First-principles data

Within DFT-HSE06, Hf₂TaGe₂ [P4/mbm] is found to have a computed band gap of 0.00 eV.

Ba₂CuFeO₃S [P4/nmm] ((100)-plane biaxial strain: -2.4%) was studied in DFT-r2SCAN, where its computed band gap equals 0.00 eV.

Within r2SCAN+rVV10, Ti₂SnPtS₈ [P3m1] ((0001)-plane biaxial strain: -0.8%) is found to have a computed band gap of 0.40 eV.

Within DFT-HSE06, AgScInAl [Pmmm] is found to have a computed band gap of 0.00 eV.

Within DFT-PBEsol, BaCaAl₄O₈ [Pm] ((100)-plane biaxial strain: -2.25%) is found to have a computed band gap of 4.48 eV.

Within DFT-HSE06, SrIn2SnO6 [R-3] is found to have a computed band gap of 3.88 eV.

C₁₂H₁₀Cl₂HgN₂O₄ [P1̄] (under an applied pressure of 1 GPa) was studied in DD-PBE0, where its computed band gap equals 4.62 eV.

α-Sr₂VO₄ [I4/mmm] ((100)-plane biaxial strain: -1.5%) was studied in LAK, where its computed band gap equals 0.00 eV. Experiment gives Sr2VO4 (I4/mmm) a band gap of 0.2 eV (film, optical conductivity).